First-principles data

## Ti3W3Al2C4 in P-3m1, (10-10) biaxial strain, ε = -2.25%
PBE results
V/N: 12 Å3/atom

## rock-salt MgSe in Fm-3m
PET-MAD-S 1.6 (machine-learned potential) results
V/N: 21 Å3/atom

## Ge2AsF in Pmn21
rev-vdW-DF2 results
V/N: 21 Å3/atom

## InGaPAs in Pmm2
PBEsol results
V/N: 24 Å3/atom

## ordered Ga0.5Al0.5Sb in P-4m2
PBE results
V/N: 30 Å3/atom

## ordered Mg0.4Zn0.6O in Cm, (001) biaxial strain, ε = -0.5%
SevenNet-0 (machine-learned potential) results
V/N: 12 Å3/atom

## PbHgSe2 in P-4m2
r2SCAN results
V/N: 35 Å3/atom

## chalcopyrite CdGeAs2 in I-42d, +1.5% biaxial strain in the (001) plane
MACE-MPA-0 (machine-learned potential) results
V/N: 27 Å3/atom

## ordered Ge0.375Si0.625 in Cm, ε_[100] = +1.5%, uniaxial
GFN1-xTB (tight binding) results
V/N: 23 Å3/atom

## KBiO2 in R-3m
LDA results
V/N: 17 Å3/atom
lab value: KBiO2 (C2/c): volume 18.92 Å³/atom (diffraction)

## rock-salt MgTe, NaCl-type starting structure
PBE+D3(BJ) results
V/N: 25 Å3/atom
lab value: MgTe (P63mc): volume 32.42 Å³/atom (diffraction)

## MnFeNiO4 in Imma, at 5 GPa
PBEsol results
V/N: 10 Å3/atom

## ordered AlP0.8As0.2 in Imm2, ε_[100] = -3%, uniaxial
WC results
V/N: 21 Å3/atom

## ordered Hf0.25Zr0.75O2 in P-4m2, (001) biaxial strain, ε = -1.6%
SevenNet-0 (machine-learned potential) results
V/N: 11 Å3/atom

## Ni2AsBr in P-6m2, at 5 GPa
PBE results
V/N: 16 Å3/atom

## Bi2NiAlO6 in R3
PBEsol results
V/N: 11 Å3/atom